DFT results

We ran GLLB-SC on a 2D sheet of copper(I) iodide (uniaxially strained in-plane by -3%, normal to a shortest lattice vector) and found that its calculated band gap is 4.03 eV.
When ScInO3 in R3c is calculated with MACE-MPA-0+D3(BJ) (machine-learned potential), the volume is 12.4 Å³ per atom.
We ran DFT-PBE on PtNiTe2 in R3m ((0001) biaxial strain, ε = +0.5%) and found that its density of states within about 0.2 eV of the Fermi level is 0.528 states/eV per atom and its mean Fermi velocity is 6.866 10⁵ m/s.
We ran DFT-r2SCAN on wurtzite SiGe in P63mc and found that its hole mass (harmonic mean over directions) is 0.181 m_e, its shear modulus (Hill average) is 62.78 GPa, its Young's modulus (Hill average) is 151.1 GPa, its elastic constant C11 is 178.8 GPa and its elastic constant C12 is 45.61 GPa.
We ran DFT-r2SCAN on HfZr3O8 in P-4m2 (remark: doubtful) and found that its hole mass (harmonic mean over directions) is 1.567 m_e.
When 4H-silicon carbide (at p = 4 GPa) is calculated with Tersoff (force field), the volume is 9.9 Å³ per atom. When SiC (R3m) at ambient pressure is measured, the volume is 10.36 Å³/atom (diffraction).
When Ag2S in Cmcm (+2.4% biaxial strain in the (100) plane) is calculated with DFT-PBEsol (remark: doubtful), the static dielectric constant is 12.4. As measured, unstrained Ag2S (P21/c) has a static permittivity of 10 (300 K).
We ran DFT-PBEsol on ordered AlP0.8As0.2 in I-4 ((001) biaxial strain, ε = -1%) (remark: without LO-TO splitting) and found that its highest zone-center phonon frequency is 437 cm⁻¹.
When germanium carbide in P3m1 ((0001) biaxial strain, ε = -3%) is calculated with DFT-r2SCAN (remark: without LO-TO splitting), the highest zone-center phonon frequency is 818 cm⁻¹.
When PdNiV in P4/nmm is calculated with DFT-r2SCAN, the net magnetic moment is 0.49 μB per atom.
When AlNbO4 in Pbcn (+2.4% biaxial strain in the (001) plane) is calculated with DFT-r2SCAN, the hole mass (harmonic mean over directions) is 1.494 m_e, the energy relative to the unstrained cell is 14.69 meV/atom and the mean in-plane stress, positive in tension is 9.458 GPa.
When LaVO3 in Pnma (-0.5% biaxial strain in the (001) plane) is calculated with DFT-PBEsol, the density of states within about 0.4 eV of the Fermi level is 0.490 states/eV per atom, the spin polarisation near the Fermi level is 95.46 % and the largest spin moment on one atom is 1.709 μB. In experiments on unstrained LaVO3 (Pnma), the ordered moment is 1.2 μB (for V).
When lanthanum arsenide in P63/mmc (wurtzite-type initial configuration) is calculated with DFT-PBE, the formation energy is -1.35 eV per atom. When LaAs (NaCl structure, Fm-3m) is measured, the formation enthalpy is -73 kcal/mol.
When InAlS3 in R-3 is calculated with HSE06@PBE, the calculated smallest direct gap is 2.611 eV.
We ran PBE+D3(BJ) on AsSbSe2Te in P2/m and found that its formation energy is -0.11 eV per atom.
We ran DFT-PBEsol on orthorhombic SrCuO2 and found that its density of states within about 0.2 eV of the Fermi level is 0.177 states/eV per atom.